According to WC, NaCoF4 in Cmmm has a largest spin moment on one atom of 3.089 μB.
According to r2SCAN+D3(BJ), HfZrNbS6 in #156 has a density of states within about 0.4 eV of the Fermi level of 0.263 states/eV per atom.
According to rSCAN, a two-dimensional (2D) nanosheet of 1T-TiSe2 (layer number N = 1) has a density of states within about 0.2 eV of the Fermi level of 0.252 states/eV per atom.
According to HSE06 hybrid DFT, AlGaPAs in #24 (remark: doubtful: it includes the strain energy of another functional's geometry) has an energy of mixing from Al2PAs and Ga2PAs in the P-4m2 structure of 2.617 meV/atom.
According to r2SCAN+SOC, a neutral F monovacancy (VF) (site 1 of 2) in Ta2O2F3 in #15 (28-atom host supercell) (remark: doubtful) has a density of states within about 0.4 eV of the Fermi level of 0.381 states/eV per atom.
At the MEAM (force field) level, the (10-10) surface plane of MgAl in #166 (d_slab = 10.5 Å) shows a surface energy of 0.67 J/m².
At the DFT-LDA level, neutral antisite S on the Mo sublattice (SMo) (next to 5 S and 1 Se) in W2Mo2S5Se3 in #6 (24-site supercell, all Δμ = 0 relative to the elemental phases) (remark: doubtful: it includes the strain energy of another functional's geometry) shows a defect formation energy of 5.43 eV.
According to HSE06@PBE, a two-dimensional (2D) nanosheet of BiSbSe2Te has an electron affinity of 4.46 eV.
According to DFT (PBEsol), the (001) surface plane of NiSi in #59 (d_slab = 4.7 Å) has a work function of 4.44 eV. Measurements on NiSi (Pnma) find a work function of 4.7 eV.
At the r2SCAN meta-GGA level, Ba2Pd4BiAs3 in #107 shows an energy of formation of -0.77 eV per atom.
According to r2SCAN+D3(BJ), a W atom occupying a Mo lattice site (WMo) (site 2 of 4) in Mo4Se5S3 in #8 (substitution level 1/8) has a lattice constant a of 26.23 Å, a lattice constant b of 3.251 Å, a lattice constant c of 5.622 Å, a mean distance from the doped site to its 6 nearest neighbours of 2.497 Å and a change in volume per atom of 0.100 %.
According to EAM (force field), the (11-20) surface plane of Ti2Co3Al3 in #160 (d_slab = 5.5 Å) has a surface energy of 1.40 J/m².
At the HSE06 hybrid DFT level, the (010) surface plane of marcasite-type OsP2 (d_slab = 14.7 Å) shows a theoretical smallest direct gap of 1.322 eV.
According to DFT (PBEsol), the (100) surface plane of AgCuIn4 in #97 (d_slab = 10.1 Å) has a theoretical band gap of 0.00 eV.
At the HSE06@PBE level, Ge2STe in #6 (remark: doubtful: the k-points may have missed a band edge, or a crossing of bands) shows a theoretical widest gap near the Fermi level of 0.214 eV and a theoretical gap between filled and empty levels of 0.214 eV.
According to DFT (PBEsol), the (11-20) surface plane of Si3C2Ge in #156 (d_slab = 6.5 Å) has a work function of 4.59 eV.
According to DFT (PBE), the (0001) surface plane of delta-Pd2Al3 (d_slab = 10.4 Å) has a theoretical band gap of 0.00 eV.
According to rVV10, a N atom occupying a S lattice site (NS) (next to 3 Hf) in HfSnS2Se2 in #156 (substitution level 1/8) (remark: doubtful) has a theoretical widest gap near the Fermi level of 0.254 eV.
According to DFT (PBEsol), the (11-20) surface of Ge3SSeTe in P3m1 (5.9 Å film) has an electron affinity of 4.19 eV.
According to MACE-MPA-0+D3(BJ) (machine-learned potential), the (11-20) surface plane of CuPt-ordered In2SbAs (d_slab = 6.8 Å) has a surface energy of 0.60 J/m².
According to MS2, the (100) surface plane of TaNO in #12 (d_slab = 6.2 Å) has a theoretical band gap of 2.54 eV. In the lab, bulk TaNO (C2/m) shows a band gap of 2.03 eV (powder, optical).
At the WC level, a (110) slab of KHg2 (≈9-Å-thick layer) (remark: doubtful) shows a density of states within about 0.2 eV of the Fermi level of 0.374 states/eV per atom.
At the DFT-LDA level, a neutral Hf monovacancy (VHf) (site 1 of 3) in Hf3TiN4 in #25 (32-site supercell, all Δμ = 0 relative to the elemental phases) (remark: doubtful: it includes the strain energy of another functional's geometry) shows a defect formation energy of 5.02 eV.
According to HSE06 hybrid DFT, a two-dimensional (2D) nanosheet of BiSbSeTe2 (remark: doubtful) has an ionization potential of 5.38 eV.
According to revPBE, SnGeO4 in #65 has a theoretical band gap of 1.21 eV.
At the HSE06 hybrid DFT level, the (11-20) surface plane of Sn2GeSi in #160 (8.6-Å-thick slab passivated with hydrogen) shows a theoretical smallest direct gap of 1.794 eV.
At the DFT-LDA level, a sheet of tolbachite (CuCl2) in C2/m (3 layers) (remark: doubtful) shows a work function of 6.78 eV.
At the vdW-DF-C09 level, the (010) surface plane of RhMnS4 in #14 (d_slab = 5.5 Å) (remark: doubtful) shows a density of states within about 0.2 eV of the Fermi level of 0.508 states/eV per atom.
At the DFT (PBEsol) level, K3MgCd2F9 in #164 (remark: doubtful) shows a hole mass (harmonic mean over directions) of 1.981 m_e.
According to WC, a (001) slab of WNbSi4 (roughly 12 Å in thickness, outermost Si sites occupied by As) has a theoretical band gap of 0.00 eV.
According to DFT (PBE), the (001) surface plane of Ag2Ni3Sn2 in #12 (d_slab = 10.2 Å) has a surface energy of 0.99 J/m².
According to TASK, alpha-GaN has a theoretical widest gap near the Fermi level of 2.871 eV and a theoretical gap between filled and empty levels of 2.871 eV. As measured, GaN (P63mc) has a band gap of 3.4 eV (bulk).